Computed values

| crystal | space group | case | theory | remark | result | experiment |
|---|---|---|---|---|---|---|
| LaSH (100) | P4/nmm | 12.2 Å thin film | DFT-r2SCAN | - | conduction band minimum below the vacuum level 2.88 eV | - |
| Al3Cu2Ni (10-10) | P-3m1 | 3.6 Å thin film | revPBE | doubtful: it includes the strain energy of another functional's geometry | E_surf 1.31 J/m² | - |
| Pb2K | Fd-3m | - | r2SCAN+rVV10 | doubtful | DOS within ~0.4 eV of E_F 0.654 states/eV per atom | - |
| SnMg2SiN4 | I-4 | - | PET-OMat-S (machine-learned potential) | - | E_f -0.78 eV/atom | - |
| GeC | P-6m2 | sheet, 1 layer | HSE06@PBE | - | conduction band minimum below the vacuum level 2.42 eV | - |
| cubic zirconium mononitride (001) | - | 4.6 Å thin film | optB88-vdW | - | workfunction 3.06 eV | ZrN (Fm-3m): work function = 3.9 eV |
| Sn2PbC3 | P3m1 | substitutional Al impurity at the Sn site (Al_Sn) (site 2 of 2), 1 out of 8 | WC | doubtful | net spin magnetic moment per cell 0.181 μ_B; largest local magnetic moment (spin contribution) 0.019 μ_B | - |
| Cu3Co (111) | Pm-3m | 6.1 Å thin film | DFT-PBEsol | - | nearest-neighbor distance averaged over all atoms 2.480 Å; slab thickness between the outermost nuclei 4.073 Å; shortest interatomic contact 2.456 Å | - |
| Ga3Pd2La | P6/mmm | neutral Pd-on-Ga antisite (Pd_Ga), supercell of 36 atoms | DFT-PBEsol | - | DOS within ~0.4 eV of E_F 0.468 states/eV per atom | - |
| AlZr2 (101) | I4/mcm | 16.9 Å thin film | DFT-r2SCAN | - | E_surf 1.77 J/m² | - |
| Pt3NiGeSi3 | Pm | - | revTPSS | - | calculated electronic band gap 0.00 eV | - |
| ZrTi2CN2 | I4/mmm | - | PET-OMAD-S (machine-learned potential) | - | E_f -1.55 eV/atom | - |
| WC-type tantalum mononitride (11-20) | - | 7.3 Å thin film | PET-OMat-S (machine-learned potential) | - | E_surf 2.60 J/m² | - |
| AlAgCo4Ti2 (100) | Cmmm | 12.1 Å thin film | DFT-PBE | - | DOS within ~0.2 eV of E_F 0.606 states/eV per atom | - |
| Ta2Se | P4/nmm | Hf substituting for Ta (8-fold site), 1 in 16 | DFT (LDA) | doubtful: it includes the strain energy of another functional's geometry | ΔE_sub -1.08 eV | - |
| B2 nickel monoaluminide (110) | - | 8.2 Å thin film | WC | - | DOS within ~0.2 eV of E_F 0.509 states/eV per atom | - |
| TiMgB4 (11-20) | P6/mmm | 4.5 Å thin film | DFT (LDA) | - | DOS within ~0.2 eV of E_F 0.510 states/eV per atom | - |
| stannite-type GaZn2CuSe4 | - | substitutional Hg impurity at the Cu site (Hg_Cu), 1 out of 4 | DFT-PBEsol | - | ΔE_sub 1.34 eV | - |
| stannite CoCu2SiS4 | - | - | DFT-PBE | not the ground state | DOS within ~0.4 eV of E_F 0.393 states/eV per atom; spin polarization near E_F -45.67 %; largest local magnetic moment (spin contribution) 2.121 μ_B | - |
| yttrium disilicide (YSi2) | P6/mmm | (11-20) face, 4.1 Å thin film | WC | doubtful: it includes the strain energy of another functional's geometry | E_surf 1.10 J/m² | - |
| Ag3Mg (100) | I4/mmm | 8.1 Å thin film | DFT-PBE | - | calculated electronic band gap 0.00 eV | - |
| ZnCd2SSe2 | Cm | - | HSE06@PBE | - | calculated minimum vertical band gap 1.627 eV | - |
| 3R-molybdenum disulphide | R3m | 2D sheet, 2 monolayers | PET-OMat-S+D3(BJ) (machine-learned potential) | - | cleavage energy 0.48 J/m² | - |
| W2S3Te | P3m1 | substitutional Cl impurity at the S site (Cl_S) (site 3 of 3), 1 out of 12 | rev-vdW-DF2 | - | length of lattice vector a 3.266 Å; cell length c 12.79 Å; average distance from the dopant site to its 3 nearest neighbors 2.550 Å; volume change per atom 0.387 % | - |
| marcasite-type ruthenium diantimonide (010) | Pnnm | 6.7 Å thin film | DFT (LDA) | - | workfunction 4.82 eV | - |
| bismuth oxysulfide (Bi2O2S) | I4/mmm | (100) face, 7.6 Å thin film | DFT-PBEsol | - | calculated electronic band gap 1.63 eV | - |
| wurtzite mercuric telluride | - | - | DFT-r2SCAN | doubtful: it includes the strain energy of another functional's geometry | E_f -0.18 eV/atom | HgTe (cubic, F-43m): formation enthalpy = -32.2 kJ/mol (298 K) |
| half-Heusler ScPdSb | F-43m | - | DFT-r2SCAN | - | E_f -1.15 eV/atom | - |
| Zr2Se3S3 | Pm | 2D sheet, 1 layer thick | PBE+D3(BJ) | doubtful | ionization energy 5.21 eV | - |
| ScHfSiGe | Pmn21 | - | DFT-PBEsol | - | DOS within ~0.4 eV of E_F 0.468 states/eV per atom | - |
| beta-gallium(III) oxide (100) | - | 12.1 Å thin film | HSE06@PBE | - | conduction band minimum below the vacuum level 4.75 eV | electron affinity = 4 eV (single crystal, (100) face, photoemission spectroscopy) |
| SnSi5 | P3m1 | - | MACE-MPA-0 (machine-learned potential) | - | E_f 0.10 eV/atom | - |